DFT-r2SCAN gives NbZr$_2$O$_6$ in P$\bar{3}$m1 a mean density of states in a window of roughly ±0.2 eV centred on E$_F$ of 0.667 states/eV per atom.
DFT-PBEsol gives LuScPCl in R3m a mean density of states in a window of roughly ±0.2 eV centred on E$_F$ of 0.401 states/eV per atom and a mean magnitude of the group velocity on the Fermi surface of 4.304 10⁵ m/s.
SCAN predicts that Ga3AlN3P in P3m1 has a mean density of states in a window of roughly ±0.2 eV centred on E$_F$ of 0.054 states/eV per atom.
PW91 gives Ti$_2$Ga in P6$_3$/mmc (uniaxial strain ∥ [11$\bar{2}$0]: -1%) a mean density of states in a window of roughly ±0.2 eV centred on E$_F$ of 1.191 states/eV per atom.
PBE+D3(BJ) gives Pt$_3$SSe$_3$Te$_2$ in P3m1 (+1% equibiaxial strain in (0001)) (remark: doubtful) a mean density of states in a window of roughly ±0.2 eV centred on E$_F$ of 0.302 states/eV per atom.
DFT-PBEsol gives tungsten trisulphide in Pm$\bar{3}$m a mean density of states in a window of roughly ±0.2 eV centred on E$_F$ of 0.623 states/eV per atom, a G$_H$ of 44.14 GPa, an E$_{VRH}$ of 116.0 GPa, a C$_{11}$ of 238.0 GPa, a C$_{12}$ of 37.24 GPa and a C$_{44}$ of 23.59 GPa.
r²SCAN+rVV10 gives TaSnSe4 in P-3m1 a mean density of states in a window of roughly ±0.2 eV centred on E$_F$ of 0.353 states/eV per atom.
LDA (VWN) predicts that AgCu2Sn in R-3m (at 1.5 GPa) has a mean density of states in a window of roughly ±0.2 eV centred on E$_F$ of 0.233 states/eV per atom.
optB88-vdW predicts that NbMnPb$_2$Si$_2$ in C2/m has a mean density of states in a window of roughly ±0.2 eV centred on E$_F$ of 0.632 states/eV per atom, a DOS spin polarization near E$_F$ of -23.94 % and a largest on-site spin moment of 3.428 μB.
DFT-r2SCAN predicts that TaNbCN in Pmm2 has a mean density of states in a window of roughly ±0.2 eV centred on E$_F$ of 0.520 states/eV per atom, a mean magnitude of the group velocity on the Fermi surface of 3.839 10⁵ m/s, a G$_H$ of 191.2 GPa, an E$_{VRH}$ of 476.5 GPa, a ν$_{VRH}$ of 0.246 and a longitudinal wave speed c$_L$ in a polycrystal of 7.130 km/s.
DFT-PBE predicts that gallium(III) phosphide in P6$_3$/mmc has a mean density of states in a window of roughly ±0.2 eV centred on E$_F$ of 0.342 states/eV per atom.
DFT-PBE predicts that LiIr in P$\bar{6}$m2 (remark: doubtful) has a mean density of states in a window of roughly ±0.2 eV centred on E$_F$ of 0.604 states/eV per atom.
DFT-r2SCAN predicts that a sheet of ZrSnP2Cl2 (on the lattice of ZrTiP2Cl2) has a mean density of states in a window of roughly ±0.2 eV centred on E$_F$ of 0.264 states/eV per atom.
DFT-PBEsol predicts that Si$_7$C in P$\bar{4}$3m (+1.6% biaxial strain in (111), no Poisson relaxation) has a mean density of states in a window of roughly ±0.2 eV centred on E$_F$ of 0.061 states/eV per atom, an E(ε) − E(0) of 7.401 meV/atom and an average in-plane stress (σ$_{xx}$ + σ$_{yy}$)/2 (tensile > 0) of 4.163 GPa.
DFT-PBE gives GaAlNAs in P3m1 (lattice parameters set to GaAlNP values) a mean density of states in a window of roughly ±0.2 eV centred on E$_F$ of 0.092 states/eV per atom.
DFT-PBEsol predicts that Mo$_2$Re$_2$ZnAl in Cm has a mean density of states in a window of roughly ±0.2 eV centred on E$_F$ of 0.555 states/eV per atom.
DFT-r2SCAN predicts that HfSiCN in R3m has a mean density of states in a window of roughly ±0.2 eV centred on E$_F$ of 0.243 states/eV per atom and a mean magnitude of the group velocity on the Fermi surface of 6.791 10⁵ m/s.
SCAN predicts that SrAu$_2$As$_2$ in P4/nmm has a mean density of states in a window of roughly ±0.2 eV centred on E$_F$ of 0.376 states/eV per atom.
WC gives CoPd in P$\bar{6}$m2 (lattice parameters set to CoAg values) a mean density of states in a window of roughly ±0.2 eV centred on E$_F$ of 1.127 states/eV per atom, a mean magnitude of the group velocity on the Fermi surface of 3.264 10⁵ m/s, a DOS spin polarization near E$_F$ of -71.90 % and a largest on-site spin moment of 1.990 μB. Experiment gives unstrained Co0.5Pd0.5 (alloy, Fm-3m) an ordered moment of 1.97 μB (for Co, magnetic diffuse neutron scattering).
DFT-PBEsol predicts that ThGa in R$\bar{3}$m has a mean density of states in a window of roughly ±0.2 eV centred on E$_F$ of 0.787 states/eV per atom, a mean magnitude of the group velocity on the Fermi surface of 5.200 10⁵ m/s and a ΔE (vs. Pnma phase) of 317.6 meV/atom.
r²SCAN+rVV10 gives MAX-phase Mo$_2$GaC (+2.4% biaxial strain in (0001), no Poisson relaxation) a mean density of states in a window of roughly ±0.2 eV centred on E$_F$ of 0.568 states/eV per atom.
DFT-PBEsol predicts that CrMoN$_2$ in P4/mmm has a mean density of states in a window of roughly ±0.2 eV centred on E$_F$ of 0.732 states/eV per atom, a mean magnitude of the group velocity on the Fermi surface of 3.782 10⁵ m/s, a DOS spin polarization near E$_F$ of 7.77 % and a largest on-site spin moment of 2.259 μB.
DFT-PBEsol gives D03 Cu$_3$Al a mean density of states in a window of roughly ±0.2 eV centred on E$_F$ of 0.268 states/eV per atom and a mean magnitude of the group velocity on the Fermi surface of 11.73 10⁵ m/s.
BLYP predicts that WTiSi$_2$ in Pmc2$_1$ (uniaxial strain ∥ [010]: -0.75%) has a mean density of states in a window of roughly ±0.2 eV centred on E$_F$ of 0.722 states/eV per atom.
DFT (LDA) gives SnTiS2Se2 in P2/m (on the lattice of SnHfS2Se2) a mean density of states in a window of roughly ±0.2 eV centred on E$_F$ of 0.309 states/eV per atom.
DFT-PBE predicts that NbReGe$_2$Si$_2$ in Cm (-0.5% equibiaxial strain in (001)) has a mean density of states in a window of roughly ±0.2 eV centred on E$_F$ of 0.232 states/eV per atom.
DFT-r2SCAN gives Hf4TaC5 in R-3m (+2% biaxial strain in the (10-10) plane) a mean density of states in a window of roughly ±0.2 eV centred on E$_F$ of 0.181 states/eV per atom.
DFT-r2SCAN predicts that Fe$_2$CoNi in P2/m has a mean density of states in a window of roughly ±0.2 eV centred on E$_F$ of 0.750 states/eV per atom, a mean magnitude of the group velocity on the Fermi surface of 3.493 10⁵ m/s, a DOS spin polarization near E$_F$ of -65.61 % and a largest on-site spin moment of 2.781 μB.
DFT-PBEsol predicts that VHfTa$_2$Si$_2$ in Amm2 (under 6 GPa) has a mean density of states in a window of roughly ±0.2 eV centred on E$_F$ of 0.676 states/eV per atom.
GFN1-xTB (tight binding) gives WNbS$_2$Se$_2$ in P3m1 a mean density of states in a window of roughly ±0.2 eV centred on E$_F$ of 0.770 states/eV per atom.
DFT (LDA) gives Ru2Se3Te in P3m1 a mean density of states in a window of roughly ±0.2 eV centred on E$_F$ of 0.822 states/eV per atom.
DFT-PBE predicts that LaIr2 in Fd-3m (-4.5% biaxial strain in the (001) plane) has a mean density of states in a window of roughly ±0.2 eV centred on E$_F$ of 0.612 states/eV per atom, an E(ε) − E(0) of 64.09 meV/atom and an average in-plane stress (σ$_{xx}$ + σ$_{yy}$)/2 (tensile > 0) of -12.58 GPa.